{"formula": "KTaWO6", "sg": "#46", "xc": "r²SCAN", "volume [Å³/atom]": 15.7}
{"formula": "Mg4Mn5Te3O18", "sg": "#2", "xc": "HSE06", "volume [Å³/atom]": 11.6}
{"formula": "YIn17Al6O36", "sg": "P1", "xc": "HSE06", "calculated band gap [eV]": 3.43}
{"formula": "Ta2N", "sg": "P-31m", "xc": "r²SCAN", "energy of formation [eV/atom]": -1.03, "experimental value": "formation enthalpy = -270.7 kJ/mol (298.15 K, combustion bomb calorimetry)"}
{"formula": "Gd2OS2", "sg": "#62", "xc": "HSE06", "calculated least direct gap [eV]": 3.01}
{"formula": "NiSO4 (nickel sulfate)", "sg": "#63", "xc": "r2SCAN+rVV10", "volume [Å³/atom]": 10.4, "experimental value": "volume = 10.68 Å³/atom (diffraction)"}
{"formula": "YZrNi2", "sg": "#11", "xc": "r²SCAN", "shear modulus [GPa]": 30, "Young's modulus [GPa]": 83}
{"formula": "FeAl31O48", "sg": "#146", "xc": "PBE0", "remark": "the magnetic order is undecided", "largest atomic moment [μB]": 3.97, "magnetisation [T]": 0.09}
{"formula": "SnGe2As3", "sg": "#12", "xc": "r2SCAN+rVV10", "bulk modulus [GPa]": 33}
{"formula": "Sr3Nb4O12", "sg": "#204", "case": "(110) face", "xc": "r2SCAN+rVV10", "surface energy [J/m2]": 1.62}
{"formula": "full-Heusler Fe2NbGa", "xc": "r²SCAN", "energy of formation [eV/atom]": -0.14}
{"formula": "ZnO", "sg": "F-43m", "xc": "r²SCAN", "density [g/cm³]": 5.70, "cohesive energy [eV/atom]": 3.76, "experimental value": "ZnO (P63mc): cohesive energy = 728.18 kJ/mol (atomisation enthalpy at 298 K); ZnO (zincite, P63mc): density = 5.675 g/cm³ (298 K, theoretical, from X-ray diffraction)"}
{"formula": "ZrTiInN", "sg": "#164", "xc": "r²SCAN", "density [g/cm³]": 6.97, "energy above competing phases [meV/atom]": 27, "cohesive energy [eV/atom]": 5.58, "states at Fermi level [per eV per atom]": 0.43}
{"formula": "Cu2ZnSnTe2S2", "sg": "#5", "xc": "r2SCAN+rVV10", "density [g/cm³]": 5.56, "energy above competing phases [meV/atom]": 58, "cohesive energy [eV/atom]": 3.45}
{"formula": "Hf4C3N", "sg": "#166", "xc": "r2SCAN+rVV10", "energy of formation [eV/atom]": -1.39}
{"formula": "Be15NiO16", "sg": "#1", "case": "(121) face", "xc": "r²SCAN", "surface energy [J/m2]": 1.39}